[PBEsol] Ga2Al3 in Immm: D(E) averaged from about 0.4 eV below to about 0.4 eV above E_F = 0.397 states/eV per atom
[PBEsol] Ge3Si7 in P1, neutral Ge vacancy (V_{Ge}) (site 3 of 3), 30-atom host supercell: average nearest-neighbor outward relaxation at the defect site = -0.395 Å, greatest distance moved by any host atom = 0.502 Å
[AM05] HfSnSe2S2 in Cm: orientationally averaged effective hole mass (harmonic average) = 0.296 m_0
[PBEsol] PbCdSSe in R3m, (11-20) surface, 8.3 Å film: calculated E_g (direct) = 1.836 eV
[PBEsol] Ca3NAs in Pnma: cell volume per atom = 21.0 Å^3/atom; vs observed: volume 21.54 Å³/atom (diffraction)
[AM05] Co2Sb in P4/nmm, neutral O interstitial, 24-atom cell, Co-rich (remark: doubtful: it includes the strain energy of another functional's geometry): defect formation enthalpy ΔH_f = 1.12 eV
[PBEsol] magnesium zinc oxide Mg6ZnO7 in R-3m, O-site N (N_{O}) (site 2 of 4), 14.3% N substitution (remark: doubtful: the moment doesn't fit the electron count, so bands are partly filled on this k-mesh): net spin magnetisation per cell = 0.679 μ_B, largest atomic spin magnetic moment = 0.466 μ_B
[PBE] Cs2PbGeI6 in P4/m: ΔH_f = -1.06 eV/atom
[PBEsol] GaAlNP in R3m, neutral P vacancy (V_{P}), 28-atom supercell, referenced to the pure elements (remark: doubtful: it includes the strain energy of another functional's geometry): defect formation enthalpy ΔH_f = 1.80 eV
[PBE] Cs2LiGaHF5 in Cm: mixing energy relative to Cs2LiGaF6 and Cs2LiGaH6 in the P-3m1 structure = -24.97 meV per atom
[PBE] Pd-Pb compound PdPb2 in I4/mcm, (101) facet, 9.1 Å thick film: E_surf = 0.50 J m-2
[PBE] strontium digermanide, (11-20)-oriented film, ~8 Å thick: work function = 3.56 eV